Computed values

According to PBEsol, ScAlN2 in #156 (-1.2% uniaxial strain along [11-20]) (remark: doubtful) has a hole mass (harmonic mean over directions) of 4.791 m_e.
According to PBE, HfVN2 in #51 (Pmm2 order with 67% unlike pairs) has a density of 10.26 g/cm³ and a mean distance to the nearest neighbour of 2.181 Å.
At the PBEsol level, potassium tungstate (K2WO4) in #12 (-0.8% biaxial strain in the (001) plane) shows a lattice constant a of 12.22 Å, a lattice constant b of 6.052 Å, a lattice constant c of 7.524 Å, a density of 4.314 g/cm³, a mean distance to the nearest neighbour of 2.035 Å and a shortest distance from O to its first shell of neighbours of 1.783 Å. Experiment gives K2WO4 (C2/m) a = 12.39, b = 6.105, c = 7.56 Å (crystal structure determination, on the paper's own axes). Experiment gives unstrained K2WO4 (monoclinic, C2/m) a density of 4.208 g/cm³.
According to PBEsol, CaPbHf2O6 in #123 has a calculated band gap of 3.00 eV.
At the PET-OMAD-S (machine-learned potential) level, Au3CuSn4 in #12 (-3% biaxial strain in the (001) plane) shows a volume of 21.0 Å³ per atom.
At the HSE06@PBE level, Hf3ZrO8 in #38 (+1% uniaxial strain along [001]) shows a calculated band gap of 6.41 eV.
At the PET-OMAD-S (machine-learned potential) level, K2S3 in Pnma shows a lowest optical phonon at the zone centre (negative if imaginary) of 36.03 cm⁻¹.
At the PBE level, VMo2Si6 in Fmmm (-1.5% biaxial strain in the (100) plane) shows a lattice constant a of 4.546 Å, a lattice constant b of 7.737 Å, a lattice constant c of 13.34 Å, a density of 5.823 g/cm³, a mean distance to the nearest neighbour of 2.550 Å and a shortest distance from V to its first shell of neighbours of 2.540 Å.
At the LAK level, wurtzite aluminum arsenide in #186 (remark: doubtful: the k-points may have missed a band edge, or a crossing of bands) shows a calculated band gap of 2.39 eV. As measured, AlAs (F-43m) has a band gap of 2.17 eV (indirect, approximate).
According to r2SCAN, W3MoO12 in #38 (+1.2% uniaxial strain along [010]) has an energy relative to the unstrained cell of 1.364 meV/atom and a uniaxial stress, positive in tension of 2.731 GPa.
At the PET-MAD-S 1.6 (machine-learned potential) level, Li3GeC2 in #44 (remark: without LO-TO splitting) shows a highest zone-center phonon frequency of 1891 cm⁻¹.
At the PBE level, TaVS5 in #6 shows a density of states within about 0.2 eV of the Fermi level of 0.470 states/eV per atom.
At the LDA (VWN) level, Pd2Pb3 in #164 shows a density of states within about 0.2 eV of the Fermi level of 0.447 states/eV per atom.
At the PBEsol+D3(BJ) level, WZ gallium arsenide shows a calculated smallest direct gap of 0.652 eV. As measured, GaAs (sphalerite, F-43m) has a band gap of 1.43 eV (at Γ).
According to LDA, Zr2PO in #166 (at 7.5 GPa) (remark: doubtful: the average over energy may be far from the value at the Fermi level itself, and can even change the other way) has a density of states within about 0.2 eV of the Fermi level of 0.510 states/eV per atom.
According to PBE, SnGe13 in Cm (-2% biaxial strain in the (010) plane) has a lattice constant a of 17.58 Å, a lattice constant b of 4.174 Å, a lattice constant c of 9.890 Å, a density of 5.243 g/cm³, a mean distance to the nearest neighbour of 2.474 Å and a shortest distance from Sn to its first shell of neighbours of 2.604 Å.
According to PBEsol, TaNiSi in #216 has a volume of 14.7 Å³ per atom.
According to PBE, TaZrN2 in P3m1 has a volume of 14.3 Å³ per atom.
At the r2SCAN+D3(BJ) level, calcium hydride (CaH2) in #137 (at 16 GPa) (remark: doubtful: it includes the strain energy of another functional's geometry) shows an enthalpy relative to the P42/mnm structure of -259.4 meV/atom.
According to AM05, SrBiCuS3 in #63 has a volume of 22.3 Å³ per atom.
According to r2SCAN, MgCd2ZnSe4 in #8 has a lattice constant a of 14.03 Å, a lattice constant b of 4.213 Å, a lattice constant c of 7.314 Å, a density of 4.917 g/cm³, a mean distance to the nearest neighbour of 2.535 Å and a β of the conventional cell of 99.91 °.
At the LCBOP (force field) level, hexagonal diamond (carbon) (-0.8% biaxial strain in the (0001) plane) shows a volume of 5.6 Å³ per atom. In the lab, unstrained C (P63/mmc) shows a volume of 5.56 Å³/atom (diffraction).
According to PBEsol, BST50 (BaSrTi2O6) in #38 (+1.2% biaxial strain in the (001) plane) (remark: without LO-TO splitting) has a highest zone-center phonon frequency of 682 cm⁻¹.
At the SevenNet-l3i5 (machine-learned potential) level, Li2GaAlO4 in #12 (+2% biaxial strain in the (001) plane, other dimensions held) shows an energy relative to the unstrained cell of 6.501 meV/atom and a mean in-plane stress, positive in tension of 5.673 GPa.
According to PBE+D3, BiSb3S6 in Cm has a formation energy of -0.31 eV per atom.
At the PBEsol level, Pb3SnRu2O9 in #123 (+1% biaxial strain in the (110) plane) shows a volume of 12.8 Å³ per atom.
According to r2SCAN, MgScGaSnN4 in #6 (+3.6% biaxial strain in the (100) plane) has a calculated band gap of 1.42 eV.
According to PBEsol, Mg2Zn5O7 in #160 (-0.5% biaxial strain in the (10-10) plane) has a volume of 11.8 Å³ per atom.
At the r2SCAN level, Cd2YNbO6 in Cc (on the lattice of Mg2YNbO6) shows a calculated smallest direct gap of 3.276 eV.
At the PBEsol level, InN in Pa-3 shows a lowest optical phonon at the zone centre (negative if imaginary) of 73.74 cm⁻¹.
According to revPBE, PbSrRu2O6 in Imm2 (on the lattice of BaSrRu2O6) has a net magnetic moment of 0.36 μB per atom.
At the MACE-MPA-0 (machine-learned potential) level, PZT 50/50 (Pb2ZrTiO6) in #225 (remark: without LO-TO splitting) shows a highest zone-center phonon frequency of 780 cm⁻¹.